formula  space group  case  measured  method  result
A15 Nb3Sn  Pm-3n  In substituting for Sn, 1 in 8  -  r2SCAN meta-GGA  lattice parameter along the a axis 5.303 Å; mean distance between the dopant and its 12 nearest neighbours 2.975 Å; relative change in volume per atom 0.033 %
ilmenite-type zinc metatitanate  R-3, #148  vanadium at the Zn position, with 25% vanadium  -  HSE06 hybrid DFT  lattice parameter along the a axis 5.072 Å; lattice parameter c 13.94 Å; mean distance between the dopant and its 6 nearest neighbours 2.117 Å; relative change in volume per atom 0.380 %
3R-lithium titanium disulfide  -  Br at the S position (Br_S), with 5.56% bromine  -  r2SCAN meta-GGA  lattice parameter along the a axis 3.480 Å; lattice parameter c 18.47 Å; mean distance between the dopant and its 6 nearest neighbours 2.757 Å; relative change in volume per atom 1.345 %
SrMoF6  P312, #149  Y at the Sr position (Y_Sr), 1/6 substitution  -  r2SCAN meta-GGA  lattice parameter along the a axis 5.386 Å; lattice parameter c 5.286 Å; mean distance between the dopant and its 6 nearest neighbours 2.184 Å; relative change in volume per atom -1.518 %
Nb4ZnAlC2  P-6m2, #187  Ta at the Nb position (Ta_Nb) (site 1 of 2), 1/16 substitution  -  r2SCAN meta-GGA  lattice parameter along the a axis 3.127 Å; lattice parameter c 13.77 Å; mean distance between the dopant and its 3 nearest neighbours 2.172 Å; relative change in volume per atom -0.134 %
TaS2H  R3m, #160  -  -  r²SCAN+D3(BJ)  lattice parameter along the a axis 3.324 Å; lattice parameter c 18.84 Å
Ag2ZnSiO4  Pc  -  a = 5.42 Å (powder X-ray diffraction, on the paper's own axes)  r2SCAN meta-GGA  lattice parameter along the a axis 5.474 Å; lattice constant b 5.447 Å; lattice parameter c 8.783 Å; β (conventional cell) 127.6 °
TiMo4  R-3m, #166  Ag at the Ti position (Ag_Ti), 1/7 substitution  -  r2SCAN meta-GGA  lattice parameter along the a axis 4.445 Å; lattice parameter c 13.72 Å; mean distance between the dopant and its 14 nearest neighbours 2.925 Å; relative change in volume per atom 0.224 %
cadmium indium oxide  I4_1/amd, #141  Y at the In position (Y_In), 1/8 substitution  -  DFT (PBEsol)  lattice parameter along the a axis 6.526 Å; lattice parameter c 9.221 Å; mean distance between the dopant and its 6 nearest neighbours 2.251 Å; relative change in volume per atom 1.168 %
AcYTl2Se4  P2/m, #10  -  -  r2SCAN meta-GGA  lattice parameter along the a axis 7.584 Å; lattice constant b 4.366 Å; lattice parameter c 8.107 Å
zeta phase FeZn13  -  Ga at the Zn position (Ga_Zn) (site 1 of 5), with 7.69% gallium  -  r2SCAN meta-GGA  lattice parameter along the a axis 10.57 Å; lattice constant b 7.678 Å; lattice parameter c 4.906 Å; mean distance between the dopant and its 12 nearest neighbours 2.677 Å; relative change in volume per atom 0.506 %
ordered In0.75Ga0.25As0.5Sb0.5  Pmm2, #25  -  -  r2SCAN meta-GGA  lattice parameter along the a axis 4.394 Å; lattice constant b 4.410 Å; lattice parameter c 12.48 Å; volumetric mass density 5.544 g/cm³; mean NN distance 2.669 Å; average distance from Sb to its 4 nearest neighbors 2.763 Å
bismuth pyrotitanate  C2/m, #12  -  -  HSE06 hybrid DFT  lattice parameter along the a axis 7.511 Å; lattice constant b 8.697 Å; lattice parameter c 5.149 Å; volumetric mass density 6.231 g/cm³; mean NN distance 1.886 Å; β (conventional cell) 97.48 °
ordered Mg0.125Zn0.875Se0.25Te0.75  Cm, #8  -  -  r2SCAN meta-GGA  lattice parameter along the a axis 14.20 Å; lattice constant b 4.273 Å; lattice parameter c 14.78 Å
Rh3Zn2Sb  P-3m1, #164  -  -  r2SCAN meta-GGA  lattice parameter along the a axis 4.343 Å; lattice parameter c 5.328 Å; volumetric mass density 10.71 g/cm³; mean NN distance 2.590 Å; minimum atomic pair distance r_min 2.569 Å
Mn7Fe9  Pm-3m  Cr substituting for Fe (next to 8 Fe), 1 in 18  -  DFT (PBEsol)  lattice parameter along the a axis 5.553 Å; mean distance between the dopant and its 8 nearest neighbours 2.403 Å; relative change in volume per atom 0.160 %
Sr2N2I  P-1, #2  La at the Sr position (La_Sr), 1/12 substitution  -  r2SCAN meta-GGA  lattice parameter along the a axis 4.248 Å; lattice constant b 6.968 Å; lattice parameter c 8.225 Å; mean distance between the dopant and its 5 nearest neighbours 2.561 Å; relative change in volume per atom -0.573 %
ordered Ba2AuAs0.5P0.5  P2/m, #10  Si at the P position (Si_P), 1/4 substitution  -  r2SCAN meta-GGA  lattice parameter along the a axis 8.092 Å; lattice constant b 4.809 Å; lattice parameter c 8.242 Å; mean distance between the dopant and its 6 nearest neighbours 3.327 Å; relative change in volume per atom 0.522 %
strontium scandate  Fd-3m, #227  Cd at the Sc position (Cd_Sc), 1/8 substitution  -  r2SCAN meta-GGA  lattice parameter along the a axis 9.308 Å; mean distance between the dopant and its 6 nearest neighbours 2.296 Å; relative change in volume per atom 1.673 %
NbCo4Ni  F-43m, #216  Hf at the Nb position (Hf_Nb), 1/4 substitution  -  r2SCAN meta-GGA  lattice parameter along the a axis 6.620 Å; mean distance between the dopant and its 16 nearest neighbours 2.801 Å; relative change in volume per atom 0.856 %
Pb3CdS2Se2  R-3m, #166  Ga at the Cd position (Ga_Cd), 1/4 substitution  -  r2SCAN meta-GGA  lattice parameter along the a axis 4.190 Å; lattice parameter c 41.25 Å; mean distance between the dopant and its 6 nearest neighbours 2.787 Å; relative change in volume per atom -0.458 %
AgAuAl2O4  P-6m2, #187  -  -  r2SCAN meta-GGA  lattice parameter along the a axis 2.890 Å; lattice parameter c 12.24 Å; volumetric mass density 7.931 g/cm³; mean NN distance 1.967 Å; minimum atomic pair distance r_min 1.916 Å
Be3Cd2Zn2Se7  Cm  As substituting for Se (site 2 of 7), 1 in 21  -  r2SCAN meta-GGA  lattice parameter along the a axis 6.793 Å; lattice constant b 3.922 Å; lattice parameter c 23.07 Å; mean distance between the dopant and its 4 nearest neighbours 2.321 Å; relative change in volume per atom -0.300 %
TiRh2Al3  P4/mmm, #123  -  -  r2SCAN meta-GGA  lattice parameter along the a axis 2.946 Å; lattice parameter c 9.808 Å; volumetric mass density 6.527 g/cm³; mean NN distance 2.610 Å; minimum atomic pair distance r_min 2.568 Å
Ga4NPAs2  Amm2, #38  -  -  r2SCAN meta-GGA  lattice parameter along the a axis 3.773 Å; lattice constant b 7.545 Å; lattice parameter c 10.67 Å
Pd2Au5Ag  Pbam  -  -  r2SCAN meta-GGA  lattice parameter along the a axis 5.710 Å; lattice constant b 11.50 Å; lattice parameter c 4.087 Å
Mg3TiRh4  P4/mmm, #123  Cu at the Rh position (Cu_Rh), 1/16 substitution  -  r2SCAN meta-GGA  lattice parameter along the a axis 4.343 Å; lattice parameter c 6.192 Å; mean distance between the dopant and its 14 nearest neighbours 2.846 Å; relative change in volume per atom 0.038 %
Mn2IrCo2NiGa2  P-4m2  Pt substituting for Ni, 1 in 4  -  DFT (PBEsol)  lattice parameter along the a axis 4.115 Å; lattice parameter c 5.768 Å; mean distance between the dopant and its 8 nearest neighbours 2.553 Å; relative change in volume per atom 1.530 %
Hf2V2C3  C2/m, #12  -  -  r2SCAN meta-GGA  lattice parameter along the a axis 10.71 Å; lattice constant b 3.151 Å; lattice parameter c 5.258 Å
ordered CdS0.6Te0.4  Cm, #8  -  -  r2SCAN meta-GGA  lattice parameter along the a axis 14.40 Å; lattice constant b 4.360 Å; lattice parameter c 10.65 Å
CoPd2Ni5  R3m, #160  Li at the Ni position (Li_Ni) (site 3 of 5), with 20% lithium  -  DFT (PBEsol)  lattice parameter along the a axis 2.570 Å; lattice parameter c 50.13 Å; mean distance between the dopant and its 12 nearest neighbours 2.585 Å; relative change in volume per atom 2.669 %
VNi  P4/nmm, #129  Ag at the Ni position (Ag_Ni), 1/16 substitution  -  r2SCAN meta-GGA  lattice parameter along the a axis 2.961 Å; lattice parameter c 5.479 Å; mean distance between the dopant and its 14 nearest neighbours 2.711 Å; relative change in volume per atom 1.832 %